Computed values

Ca2CdP2 (space group Cmc21)
functional: HSE06+D3
volume per atom: 22.3 Å³/atom
measured: volume = 23.95 Å³/atom (296 K, diffraction)

Ba13Nb14O42 (space group P-1)
functional: r2SCAN meta-GGA
magnetic moment per atom: 0.00 μB/atom

Cd2TeS (space group P-4m2)
functional: r2SCAN+rVV10
volume per atom: 29.5 Å³/atom

ZnCoFe4O8 (space group R3m)
functional: r2SCAN+U
volume per atom: 10.7 Å³/atom

Er2CoAl4Ge2 (space group I4/mmm), (001)-oriented surface, non-spin-polarized
functional: r2SCAN meta-GGA
surface formation energy: 1.05 J/m²

B3 magnesia
functional: r2SCAN meta-GGA
mass density: 2.82 g cm⁻³
ΔE vs. competing phases: 151 meV/atom
E_coh: 5.10 eV/atom
measured: MgO (cubic, Fm-3m): cohesive energy = 5.17 eV per atom (atomization enthalpy at 298 K, thermochemical cycle); MgO (rock salt, Fm-3m): density = 3.584 g/cm³ (298 K, X-ray density)

Ca2HgZn2Se5 (space group I-4m2)
functional: DD-r2SCANH with spin-orbit coupling
DD-r²SCANH direct–fundamental gap difference Eg,dir − Eg: 0.00 eV

BaGa2O3S (space group Imm2), (130) surface
functional: r2SCAN meta-GGA
surface formation energy: 1.06 J/m²

NbGaGe (space group Cmcm), (010)-oriented surface
functional: the study of adsorption in BEEF-vdW (on RPBE's structures)
BEEF-vdW ensemble uncertainty in the H adsorption energy: 0.06 eV

SnTaS2 (space group P63/mmc)
functional: r2SCAN+rVV10
bulk modulus B0: 84 GPa

In3VO6 (space group R-3)
functional: r2SCANh
remark: the magnetic order is undecided
max. atomic moment: 1.55 μB
magnetisation μ0M: 0.00 T
energetic preference for ferromagnetism over the lowest-lying alternative ordering: -1 meV per magnetic atom

Ba8Pt5 (space group Amm2), neutral Ba monovacancy, Ba-rich regime
functional: r2SCAN meta-GGA
formation enthalpy: 1.38 eV

L12 TiPt3 (space group Pm-3m), (221)-oriented surface
functional: r2SCAN meta-GGA
surface formation energy: 2.18 J/m²

B2 RhGa (space group Pm-3m), (211)-oriented surface
functional: r2SCAN+rVV10
E_vac − EF: 4.77 eV

half-Heusler DyPtBi, interstitial Be atom
functional: r2SCAN meta-GGA
remark: 4f moments left out
binding energy Eb of one inserted Be atom: -2.79 eV
volume occupied by a single inserted Be atom: 6.4 Å^3
net spin moment change of the simulation cell after inserting one beryllium atom: 0.00 μB

Ba8MnNb7O28 (space group Cm)
functional: r2SCAN meta-GGA
shear modulus G: 14 GPa
Young's modulus E: 39 GPa

YAgSe2 (space group P212121)
functional: r2SCAN+rVV10
enthalpy of formation: -1.42 eV/atom

Ba8Ta7TcO16N8 (space group P4mm)
functional: r2SCAN meta-GGA
enthalpy of formation: -2.50 eV/atom

ternary skutterudite Co2Ge3Se3, non-spin-polarized
functional: r2SCAN+rVV10
volume per atom: 17.6 Å³/atom
measured: Co2Ge3Se3 (R3): volume = 17.86 Å³/atom (diffraction)

alpha-BaZr(PO4)2 (space group C2/m)
functional: PBEsol ΔSCF, scaled to measurement
estimated lowest 4f→5d absorption energy of Ce³⁺: 4.27 eV

AgZn2InS4 (space group I-42m)
functional: r2SCAN meta-GGA
r2SCAN electronic dielectric constant: 6.00

Hf2ZnAl3 (space group P63/mmc), (10-11)-oriented surface
functional: r2SCAN meta-GGA
surface formation energy: 1.95 J/m²

CdSiN2 (space group Pna21)
functional: HISS
computed HISS band gap: 3.54 eV
computed HISS minimum direct gap minus fundamental gap: 0.55 eV

PbZrF6 (space group Cmme)
functional: r2SCAN meta-GGA
magnetic moment per atom: 0.00 μB/atom